r2SCAN+rVV10 gives orthorhombic VO(AsO$_{4}$) (space group Pnma) an atomic volume of 12.5 Å³/atom. When VO(AsO4) (P21/c) is measured, the volume is 11.92 Å³/atom (298 K, diffraction).
r2SCAN gives cubic RuPtGa$_{2}$ (space group Fm$\bar{3}$m) a theoretical density of 12.93 g cm⁻³, a cohesive energy of 4.89 eV per atom and a Fermi-level density of states of 0.35 per eV per atom.
vdW-DF3-opt2 gives rhombohedral Y$_{2}$Te$_{3}$ (space group R$\bar{3}$m) an atomic volume of 33.8 Å³/atom.
r2SCAN gives tetragonal Ru$_{3}$Zn$_{2}$Si$_{2}$ (space group I4/mmm) a modulus of elasticity in shear of 98 GPa and an elastic modulus (E) of 253 GPa.
PBEsol predicts that rhombohedral Ta$_{2}$BS$_{2}$ (space group R$\bar{3}$m) has a formation energy of -0.99 eV per atom.
r2SCAN+rVV10 predicts that CuPt-ordered InGaAs2 (space group R3m) has a magnetic moment of 0.00 μB per atom.
r2SCAN gives the neutral Al vacancy in rhombohedral Y$_{2}$Al$_{2}$C$_{3}$ (space group R$\bar{3}$m) (aluminum-rich environment) a formation energy E$_{f}$ of 4.01 eV.
HSE06 predicts that Sr5O2(AsO3)(AsO4) (space group P21) has an atomic volume of 17.2 Å³/atom.
HSE06 gives CsGaTe2 (space group C2/c) a computed smallest direct gap of 2.38 eV and a computed SOC-corrected band gap of 1.95 eV.
r2SCAN predicts that orthorhombic NbCoAl (space group Cmcm) has a modulus of elasticity in shear of 94 GPa and an elastic modulus (E) of 240 GPa.
r2SCAN predicts that CaAl2GeO6 (space group P-1) has a theoretical density of 3.98 g cm⁻³, an energy relative to competing phases of 43 meV per atom and a cohesive energy of 5.93 eV per atom.
r2SCAN predicts that a (1 1 0) slab of cubic Zr$_{4}$CoNi$_{3}$Ge$_{4}$ (space group P$\bar{4}$3m) has a γ$_{surf}$ of 2.07 J/m^2.
r2SCAN predicts that hexagonal Nd$_{2}$CuGa$_{3}$ (space group P6/mmm) (remark: 4f moments left out) has a magnetic moment of 0.00 μB per atom.
r2SCAN predicts that RbNa2Tl2In2I7 (space group I4/mmm) has a magnetic moment of 0.00 μB per atom.
r2SCAN gives monoclinic ZrW$_{2}$O$_{6}$ (space group P2$_{1}$/c) a bulk elastic modulus of 267 GPa.
HSE06+D3 gives rhombohedral Sn$_{2}$TeI$_{2}$ (space group R$\bar{3}$m) a computed smallest direct gap of 1.13 eV, a computed SOC-corrected band gap of 0.94 eV, a theoretical density of 5.80 g cm⁻³ and an energy relative to competing phases of 21 meV per atom.
r2SCAN predicts that monoclinic AgPbAuO$_{2}$ (space group C2/c) has a theoretical density of 10.07 g cm⁻³, an energy relative to competing phases of 25 meV per atom and a cohesive energy of 3.54 eV per atom.
r2SCAN gives YCF (space group C2/m) an atomic volume of 14.1 Å³/atom.
r2SCAN+rVV10 gives rhombohedral Nb$_{2}$BS$_{2}$ (space group R$\bar{3}$m) a formation energy of -1.03 eV per atom.
r2SCAN+rVV10 predicts that orthorhombic KZr$_{2}$Se$_{4}$ (space group Pnma) has an atomic volume of 24.9 Å³/atom.
r2SCAN predicts that cubic Ba$_{2}$GaSbO$_{6}$ (space group Fm$\bar{3}$m) has a formation energy of -2.42 eV per atom.
HSE06 predicts that cubic CuZn$_{4}$S$_{4}$Cl (space group P2$_{1}$3) has a computed E$_{g}$ of 2.98 eV.
the study of doping limits (r2SCAN+rVV10, against HSE06's band edges) gives trigonal PdO$_{2}$ (space group P$\bar{3}$m1) a p-type pinning level E$_{pin}$ − E$_{VBM}$ of 0.24 eV and an n-type doping limit below the CBM of -0.70 eV.
r2SCAN gives orthorhombic CsEuF$_{4}$ (space group Pnma) a bulk elastic modulus of 62 GPa.
r2SCAN+rVV10 predicts that a (0 1 1) slab of orthorhombic LiMgMnIn$_{14}$As$_{16}$ (space group Fmm2) has a γ$_{surf}$ of 0.84 J/m^2.
r2SCAN0 predicts that monoclinic MgAl$_{15}$Hf$_{7}$O$_{36}$(PO$_{4}$) (space group Pm) has a theoretical density of 5.55 g cm⁻³.
r2SCAN+rVV10 gives orthorhombic Rb$_{5}$CuO$_{3}$ (space group Immm) a magnetic moment of 0.00 μB per atom.
r2SCAN gives ScV4C4 (space group I4/m) a formation energy of -0.66 eV per atom.
r2SCAN gives trigonal Li$_{3}$Ti$_{3}$Mo$_{4}$Si$_{4}$N$_{16}$ (space group P3m1) a formation energy of -1.14 eV per atom.
r2SCAN predicts that Ca2Al2Ge2Te (space group R-3m) has a modulus of elasticity in shear of 41 GPa and an elastic modulus (E) of 99 GPa.
r2SCAN gives rhombohedral CoNi (space group R$\bar{3}$m) an atomic volume of 10.6 Å³/atom.
r2SCAN predicts that trigonal Hf$_{2}$TaW$_{3}$ (space group P$\bar{3}$m1) has a bulk elastic modulus of 204 GPa.